Simulation summary

| Formula | Symmetry | Case | Method | Remark | Result | experiment |
|---|---|---|---|---|---|---|
| In₃Ga₄Sb₇ | I4̄m2 | Vac_Sb× defect (site 3 of 4), 28-atom cell, chemical potentials of the pure elements | r2SCAN+D3(BJ) | - | defect formation energy 3.38 eV | - |
| Ni₃CuAl₃(112̄0) slab | R3m | film thickness 4.0 Å | LDA | - | electron work function 4.34 eV | - |
| InSeO₃F(0 0 1) slab | P1̄ | film thickness 13.0 Å | HSE | - | calculated smallest direct gap 5.193 eV | - |
| Cd₂HgS₂Te(1 0 0) slab | I4̄m2 | film thickness 10.8 Å | r²SCAN | - | electron affinity 4.46 eV | - |
| Sr₃ZrFe₂O₉ | P3̄m1 | Vac_Sr× defect (site 1 of 2), 45-atom cell, chemical potentials of the pure elements | WC | doubtful: it includes the strain energy of another functional's geometry | defect formation energy 8.15 eV | - |
| LaRuGe | P4/nmm | (100) surface, 12.9 Å film | r²SCAN | - | electron work function 3.13 eV | - |
| CaAgCuSi₂ | I4̄m2 | - | r²SCAN | - | DOS within ~0.2 eV of E_F 0.272 states/eV per atom | - |
| ScPt6In | P4/mmm | - | vdW-DF2 | - | volume per atom 18.0 Å3/atom | - |
| GdZnSn₂ | P4/nmm | - | r²SCAN | - | magnetic moment 1.77 Bohr magnetons per atom | - |
| Sc5AsSe5 | C2/m | - | r²SCAN | - | E_form -1.92 eV/atom | - |
| NbIn | I4/mmm | Ga_In defect, substituted fraction x = 1/12 | HSE | doubtful: the cells may differ in a second way, such as a distortion that only some of them made, so their differences needn't come from the stated change | DOS within ~0.4 eV of E_F 0.436 states/eV per atom | - |
| Zn₃In₂Se₆ | R3 | Hg_In defect (site 2 of 2), substituted fraction x = 1/6 | GGA-PBEsol | - | calculated widest band gap in the vicinity of the Fermi level 0.651 eV; calculated energy of the lowest unoccupied state relative to the highest occupied state 0.000 eV | - |
| Mg4Ac4Ge4IBr3 | Pm | - | rev-vdW-DF2 | - | volume per atom 31.4 Å3/atom | - |
| I | C2 | Te substituting for I (site 3 of 4), 1 in 24 | r2SCAN0 | - | calculated energy of the lowest unoccupied state relative to the highest occupied state 1.424 eV; net spin magnetic moment per cell 1 Bohr magnetons; highest spin moment of any atom 0.548 Bohr magnetons | - |
| chalcopyrite CuBS₂ | - | Fe_Cu defect, substituted fraction x = 1/8 | r²SCAN | - | calculated widest band gap in the vicinity of the Fermi level 1.125 eV; calculated energy of the lowest unoccupied state relative to the highest occupied state 1.125 eV | CuBS2 (I-42d): optical gap = 3.61 eV (at an unstated temperature, by diffuse reflectance, on a powder) |
| RuH | Fm3̄m | - | LDA | - | DOS within ~0.4 eV of E_F 0.603 states/eV per atom | - |